First-principles data

| formula | symmetry | method | remark | formation energy [eV/atom] | lab value |
|---|---|---|---|---|---|
| WVC$_{2}$ | Pmm2 | MACE-MPA-0 (machine-learned potential) | - | -0.18 | - |
| TiRh$_{2}$ | Cmmm | optB88-vdW | - | -0.74 | - |
| ordered RbBr$_{0.2}$I$_{0.8}$ | I4/mmm | rSCAN | doubtful: it includes the strain energy of another functional's geometry | -1.84 | - |
| ordered Cd$_{0.25}$Zn$_{0.75}$O | P-4m2 | hybrid DFT (HSE06) | - | -1.38 | - |
| Hf$_{2}$MoAl$_{3}$ | R-3m | PET-OMat-S (machine-learned potential) | - | -0.39 | - |
| IrGe | P4/nmm | DFT (r2SCAN) | - | -0.04 | IrGe (Pnma): formation enthalpy = -66.2 kJ/mol (by direct synthesis calorimetry) |
| HfZrMoRh | P4mm | optB86b-vdW | - | -0.50 | - |
| Ta$_{2}$V$_{3}$Mn | R-3m | DFT (r2SCAN) | - | -0.19 | - |